First-principles data

At the PET-MAD-S 1.6 (machine-learned potential) level, AlIn₂YAs₄ (I4/mmm) shows a c44 of 22.37 GPa, a Poisson's ratio (Hill) of 0.314, a polycrystalline longitudinal sound velocity of 4.462 km s⁻¹, a polycrystalline transverse sound velocity of 2.324 km s⁻¹ and a Debye temperature derived from elastic moduli of 273.7 K.
According to r2SCAN, Mn₆CN₂ (P-31m) (10 GPa) (remark: doubtful) has a c44 of 130.9 GPa, a Poisson's ratio (Hill) of 0.286, a polycrystalline longitudinal sound velocity of 7.410 km s⁻¹, a polycrystalline transverse sound velocity of 4.058 km s⁻¹ and a Debye temperature derived from elastic moduli of 634.3 K.
According to PET-OMat-S (machine-learned potential), HfFeBC (P4/nmm) (remark: not the ground state) has a c44 of 97.10 GPa, a Poisson's ratio (Hill) of 0.267, a polycrystalline longitudinal sound velocity of 6.021 km s⁻¹, a polycrystalline transverse sound velocity of 3.396 km s⁻¹ and a Debye temperature derived from elastic moduli of 512.0 K.
At the LDA level, ZnPd₂Ag (Fm-3m) (starting from the Fm-3m structure) shows a c44 of 76.70 GPa and a Poisson's ratio (Hill) of 0.420.
At the LDA level, KBaP (F-43m) shows a c44 of 9.11 GPa, a Poisson's ratio (Hill) of 0.329, a polycrystalline longitudinal sound velocity of 3.836 km s⁻¹, a polycrystalline transverse sound velocity of 1.938 km s⁻¹ and a Debye temperature derived from elastic moduli of 199.3 K.
At the SevenNet-l3i5 (machine-learned potential) level, Ca3BiO6 (R-3) shows a c44 of 33.81 GPa, a Poisson's ratio (Hill) of 0.310, a polycrystalline longitudinal sound velocity of 5.296 km s⁻¹, a polycrystalline transverse sound velocity of 2.778 km s⁻¹ and a Debye temperature derived from elastic moduli of 372.7 K.
At the PBEsol level, ScNaSe₂ (P3m1) (using the CuScSe₂ cell parameters) shows a c44 of -84.53 GPa.
Measurements on Cu2ZnGeS4 (I-42m) find a Debye temperature of 340 K (polycrystal, from elastic constants, from ultrasonic pulse-echo speeds of sound). At the PET-OMAD-S (machine-learned potential) level, copper zinc germanium sulfide (P-42m) shows a c44 of 47.80 GPa, a Poisson's ratio (Hill) of 0.321, a polycrystalline longitudinal sound velocity of 5.314 km s⁻¹, a polycrystalline transverse sound velocity of 2.726 km s⁻¹ and a Debye temperature derived from elastic moduli of 345.8 K.
At the PET-OMat-S (machine-learned potential) level, ZrTiV3Co (R3m) shows a c44 of 41.02 GPa, a Poisson's ratio (Hill) of 0.377, a polycrystalline longitudinal sound velocity of 5.548 km s⁻¹, a polycrystalline transverse sound velocity of 2.463 km s⁻¹ and a Debye temperature derived from elastic moduli of 334.9 K.
At the PET-OMat-S (machine-learned potential) level, GaVGe (P3₁12) shows a c44 of 55.22 GPa, a Poisson's ratio (Hill) of 0.255, a polycrystalline longitudinal sound velocity of 5.611 km s⁻¹, a polycrystalline transverse sound velocity of 3.220 km s⁻¹ and a Debye temperature derived from elastic moduli of 432.1 K.
At the PET-OMat-S (machine-learned potential) level, Ru₂YAsP (I4mm) shows a c44 of 54.20 GPa, a Poisson's ratio (Hill) of 0.278, a polycrystalline longitudinal sound velocity of 5.486 km s⁻¹, a polycrystalline transverse sound velocity of 3.042 km s⁻¹ and a Debye temperature derived from elastic moduli of 394.3 K.
At the rVV10 level, Co2AlSi (Fm-3m) (spins ferromagnetic) shows a c44 of 122.7 GPa, a maximum atom-resolved spin moment of 0.627 μ_B, a Poisson's ratio (Hill) of 0.283, a polycrystalline longitudinal sound velocity of 7.240 km s⁻¹, a polycrystalline transverse sound velocity of 3.982 km s⁻¹ and a Debye temperature derived from elastic moduli of 591.0 K.
According to MACE-MPA-0 (machine-learned potential), ZnCu₂Sr₂O₂Se₂ (I4/mmm) has a c44 of 11.30 GPa, a Poisson's ratio (Hill) of 0.343, a polycrystalline longitudinal sound velocity of 4.084 km s⁻¹, a polycrystalline transverse sound velocity of 1.994 km s⁻¹ and a Debye temperature derived from elastic moduli of 257.8 K.
At the PET-OMAD-S (machine-learned potential) level, Cs2NiTeO6 (P-3m1) (on the lattice of Cs2PdTeO6) shows a c44 of 9.60 GPa, a Poisson's ratio (Hill) of 0.247, a polycrystalline longitudinal sound velocity of 3.333 km s⁻¹, a polycrystalline transverse sound velocity of 1.931 km s⁻¹ and a Debye temperature derived from elastic moduli of 238.2 K.
At the PET-OMat-S (machine-learned potential) level, InV₂Hf (P4/mmm) (remark: not the ground state) shows a c44 of 80.72 GPa and a Poisson's ratio (Hill) of 0.319.
At the MACE-MPA-0 (machine-learned potential) level, Ga₃NbHf₄ (I4/mmm) shows a c44 of 70.89 GPa, a Poisson's ratio (Hill) of 0.381, a polycrystalline longitudinal sound velocity of 4.090 km s⁻¹, a polycrystalline transverse sound velocity of 1.792 km s⁻¹ and a Debye temperature derived from elastic moduli of 227.0 K.